First-principles data

- magnesium mercury tin sulfide (Mg2HgSn2S5) (I4/mmm, no. 139), constrained to the Mg2PbSn2S5 lattice: PBE average nearest-neighbor distance ⟨d_NN⟩ 2.642 Å, average nearest-neighbor distance at the 6-coordinate Hg site 2.978 Å
- molybdenum boride (Mo5B6) (Cmmm, no. 65), (010) plane strained biaxially by +3%, remaining dimensions unchanged: PBEsol average nearest-neighbor distance ⟨d_NN⟩ 2.077 Å, minimum distance from Mo to its nearest neighbors 2.308 Å, distance from Mo to its farthest first-shell neighbor 2.503 Å
- CdCl2-type nickel dichloride, biaxially strained by +2% in the (0001) plane: HSE06 calculated bandgap energy 4.1 eV [experimental value: unstrained NiCl2 (R-3m): band gap = 4.7 eV (single crystal, 100 K, photoconductivity)]
- SnGeO4 (P-42_1m, no. 113): HSE06@PBE calculated lowest direct bandgap 2.784 eV
- W3TeO12 (Amm2, no. 38): HSE06@PBE (remark: doubtful: the step to a band edge, which was taken from another method's bands, may not hold here) calculated bandgap energy 3.0 eV
- Mn-Fe-Pt compound MnFePt2 (Pmmm, no. 47): optB86b-vdW (remark: doubtful: it includes the strain energy of another functional's geometry) formation energy from the elements -0.3 eV per atom
- zinc silicon nitride (ZnSiN2) (R3m, no. 160), biaxially strained by +1.6% in the (0001) plane: GW (G0W0 from PBE) calculated bandgap energy 1.7 eV
- antimony sulfobromide (SbSBr) (Pnma, no. 62), biaxially strained by -1% in the (010) plane: PET-OMAD-S+D3(BJ) (machine-learned potential) volume 24 Å³ per atom [experimental value: unstrained SbSBr (Pnma): volume = 26.18 Å³/atom (diffraction)]
- molybdenum tin telluride (Mo3SnTe8) (Pmm2, no. 25): SCAN density of states within about 0.4 eV of the Fermi energy 0.359 states/eV per atom
- SnSiO4 (Cmmm), at 6 GPa: PW91 harmonic mean of the directional hole effective masses 1.374 m₀
- Ge2SiC (P-6m2), at 0.5 GPa: r²SCAN+D3(BJ) (remark: without LO-TO splitting) ω_max(Γ) 509 cm⁻¹
- CuFeTaO4 (P4322): r2SCAN magnetic moment per atom 0.6 Bohr magnetons per atom
- indium aluminum phosphide (InAlP2) (P-4m2, no. 115): PBE length of lattice vector a 4.043 Å, c 5.727 Å, ρ 3.614 g/cc, average nearest-neighbor distance ⟨d_NN⟩ 2.442 Å, minimum distance from P to its nearest neighbors 2.405 Å, distance from P to its farthest first-shell neighbor 2.554 Å
- magnesium cadmium zinc oxide (MgCd2Zn3O6) (P3m1, no. 156), biaxially strained by +2% in the (0001) plane: LDA length of lattice vector a 3.337 Å, c 15.91 Å, ρ 5.856 g/cc, average nearest-neighbor distance ⟨d_NN⟩ 1.973 Å, minimum distance from O to its nearest neighbors 1.919 Å, distance from O to its farthest first-shell neighbor 2.182 Å
- Fe-Co-Ni compound Fe2CoNi (P4/mmm, no. 123): EAM (force field) (remark: doubtful: it relaxed to a cell whose proportions differ from the given one's by over 8%) volume 11 Å³ per atom
- tungsten molybdenum telluride (WMoTe4), nanosheet: PBE (remark: without LO-TO splitting) ω_max(Γ) 278 cm⁻¹
- La-Ni compound LaNi3 (R-3m, no. 166), biaxially strained by -0.5% in the (0001) plane: CHGNet 0.3.0 (machine-learned potential) E_strain 0.372 meV atom⁻¹, average of the two in-plane principal stresses (tension taken as positive) -0.767 GPa
- Li-Ag compound LiAg2 (Fd-3m, no. 227): PBE formation energy from the elements -0.1 eV per atom
- hafnium tantalum germanide (HfTaGe2) (P4/mmm, no. 123): rev-vdW-DF2 bulk modulus K 132 GPa
- indium scandium aluminum oxide (In2ScAlO6) (Cm, no. 8), uniaxially strained by -3% along [100], zero transverse strain: PBE (remark: doubtful) harmonic mean of the directional hole effective masses 2.992 m₀
- lanthanum aluminum oxide (LaAlO3) (Imma, no. 74), (001) plane strained biaxially by +3.6%, remaining dimensions unchanged: MACE-MPA-0+D3(BJ) (machine-learned potential) E_strain 38.83 meV atom⁻¹, average of the two in-plane principal stresses (tension taken as positive) 14.51 GPa
- chromium manganese phosphide (CrMnP2) (Pnnm, no. 58): PBEsol density of states within about 0.2 eV of the Fermi energy 0.621 states/eV per atom, spin polarisation near the Fermi level 3.16 %, largest local spin magnetic moment μ_spin 0.759 Bohr magnetons
- WSiAs (P4/nmm, no. 129): r2SCAN (remark: without LO-TO splitting) ω_max(Γ) 444 cm⁻¹
- Nb2TaAsO10 (Pm, no. 6), external pressure of 8 GPa: r2SCAN harmonic mean of the directional hole effective masses 1.622 m₀
- W2MoSi6 (C222), +2.4% biaxial strain in the (100) plane, other dimensions held: PET-OMat-S (machine-learned potential) E_strain 23.85 meV atom⁻¹, average of the two in-plane principal stresses (tension taken as positive) 11.00 GPa
- TaZnNdPbO6 (F-43m, no. 216): SevenNet-l3i5 (machine-learned potential) formation energy from the elements -2.2 eV per atom
- SrH4O3 (Pmc21): revPBE+D3(BJ) calculated bandgap energy 4.7 eV
- Hg4SSeTe2 (P3m1, no. 156): Stillinger-Weber (force field) stiffness matrix element C44 15.23 GPa, ν_VRH 0.350, polycrystalline longitudinal elastic wave velocity v_l 2.946 km s⁻¹, polycrystalline transverse sound velocity 1.415 km s⁻¹, Debye characteristic temperature from elastic data 152.6 K
- barium hafnium oxide (Ba2HfO4) (I4/mmm, no. 139), -1% [001] uniaxial strain: PBEsol softest optical mode frequency at q = 0 (negative if unstable) 89.50 cm⁻¹
- 1T-titanium ditelluride (P-3m1, no. 164), +1.2% [1-100] uniaxial strain: revPBE density of states within about 0.2 eV of the Fermi energy 0.468 states/eV per atom, mean magnitude of the group velocity on the Fermi surface 4.498 10⁵ m/s
- hafnium zirconium titanium nitride (HfZrTiN3) (C2/m, no. 12): TPSS (remark: doubtful: it includes the strain energy of another functional's geometry) formation energy from the elements -1.8 eV per atom
- strontium chloride (SrCl2) (Pnnm, no. 58): PET-OMAD-S (machine-learned potential) bulk modulus K 29 GPa [experimental value: SrCl2 (fluorite, Fm-3m): bulk modulus = 36.81 GPa (single crystal, 298 K, adiabatic, Hill average from single-crystal elastic constants, Brillouin scattering)]